Within DFT-PBEsol, B1 sodium iodide (-1.2% equibiaxial strain in (001)) is found to have a density of 3.885 g/cm³, a mean distance to the nearest neighbour of 3.158 Å, a shortest distance from I to its first shell of neighbours of 3.158 Å, a longest distance from I to its first shell of neighbours of 3.212 Å and a strain normal to the (001) plane of 0.501 %. Experiment gives unstrained NaI (Fm-3m) a density of 3.67 g/cm³ (nominal density).
Within DFT (LDA), AlGa₅N₆ in R3, no. 146 is found to have a hole mass (harmonic mean over directions) of 0.472 m_e.
La4Mn3CoSi4 in Pmm2 was studied in MACE-MPA-0 (machine-learned potential), where its shear modulus (Hill average) equals 25.56 GPa, its Young's modulus (Hill average) equals 64.50 GPa, its Poisson's ratio (Hill average) equals 0.262, its longitudinal speed of sound in a polycrystal equals 3.669 km/s, its transverse speed of sound in a polycrystal equals 2.084 km/s and its elastic Debye temperature equals 250.2 K.
Sn₃Ag₂Au₃Pd₄ in P3̄m1, no. 164 (+2.4% equibiaxial strain in (112̄0)) was studied in PET-OMat-S (machine-learned potential), where its volume equals 18 Å³/atom.
Within DFT-PBE, NiCoFe₂ in P4/mmm, no. 123 is found to have a density of states within about 0.2 eV of the Fermi level of 1.080 states/eV per atom, a mean Fermi velocity of 3.112 10⁵ m/s, a spin polarisation near the Fermi level of -36.74 % and a largest spin moment on one atom of 2.537 μB.
AuNaTe in P4/nmm, no. 129 was studied in DFT-PBE, where its energy of formation equals -0.4 eV/atom.
Al₂GaScN₄ in P4̄2m, no. 111 was studied in DFT-r2SCAN, where its energy of formation equals -1.4 eV/atom.
Within DFT (LDA), K₂SeBr₆ (potassium hexabromoselenate(IV)) in Fm3̄m, no. 225 (uniaxial strain ε = -1% along [110]) is found to have a volume of 28 Å³/atom. When unstrained K2SeBr6 (Fm-3m) is measured, the volume is 30.91 Å³/atom (diffraction).